First-principles data

Compound	Symmetry	Case	Method	Remark	Result	measured
Hf2TiMoSi4	Pmmm	-	r²SCAN	-	lattice constant a 3.666 Å; lattice constant b 4.588 Å; lattice constant c 7.524 Å; density 8.047 g/cm³; mean distance to the nearest neighbour 2.594 Å; shortest distance from Mo to its first shell of neighbours 2.571 Å	-
W₂SeTe₃	-	2D slab, uniaxial strain of +0.75% in the sheet plane, transverse to the shortest primitive vector	GGA-PBE	-	energy relative to the unstrained cell 0.492 meV/atom; uniaxial stress, positive in tension 0.680 N/m	-
hexagonal SnCd₃Br₈	P-6m2	-	rev-vdW-DF2	-	formation energy -0.93 eV per atom	-
orthorhombic PdCd₇	Pmm2	-	GGA-PBEsol	-	volume 19.3 Å³ per atom	-
Sb₂Te₃ (antimony(III) telluride)	-	2D slab	LAK	doubtful	computed smallest direct gap 1.040 eV	-
trigonal CdZnS₂	P3m1	ε_[11-20] = +2%, uniaxial	PET-OMAD-S (machine-learned potential)	-	volume 22.0 Å³ per atom	-
trigonal Mg₃CdZn₂Te₆	P3m1	-	HSE06@PBE	-	computed band gap 1.96 eV	-
trigonal Bi₆TeSe₅	P3m1	-	PET-OMAD-S+D3(BJ) (machine-learned potential)	-	lowest optical phonon at the zone centre (negative if imaginary) 23.62 cm⁻¹	-
trigonal Bi₂Te₂ClI	P3m1	-	PBE+D3(BJ)	-	lattice constant a 4.294 Å; lattice constant c 13.07 Å; density 6.647 g/cm³; mean distance to the nearest neighbour 3.053 Å	-
cubic BeSO₄ (beryllium sulphate)	F-43m	-	MACE-MPA-0 (machine-learned potential)	-	volume 15.0 Å³ per atom	BeSO4 (I-4): volume 11.59 Å³/atom (diffraction)
monoclinic W₂V₂Ge₃Si₅	Pm	-	SCAN	-	density of states within about 0.4 eV of the Fermi level 0.311 states/eV per atom	-
rhombohedral Ti₄CN₃	R-3m	under biaxial strain of -4.5% in the (0001) plane	GGA-PBE	-	density of states within about 0.2 eV of the Fermi level 0.341 states/eV per atom; energy relative to the unstrained cell 77.06 meV/atom; mean in-plane stress, positive in tension -29.91 GPa	-
In₂TeSe	-	2D slab, in-plane strain: -3%, biaxial	GGA-PBEsol	-	energy relative to the unstrained cell 14.30 meV/atom; mean in-plane stress, positive in tension -2.153 N/m	-
hexagonal Lu₂GaAlO₆	P-6m2	-	MACE-MPA-0+D3(BJ) (machine-learned potential)	-	lowest optical phonon at the zone centre (negative if imaginary) 78.98 cm⁻¹	-
orthorhombic FeTeS	Pmn2₁	[001]–[100] shear strain: +2.25%	GGA-PBE	-	lowest optical phonon at the zone centre (negative if imaginary) 122.9 cm⁻¹	-
wurtzite AlAs	P63mc	-	GW (G₀W₀@PBEsol)	-	computed band gap 2.35 eV	AlAs (F-43m): band gap 2.2 eV (0 K)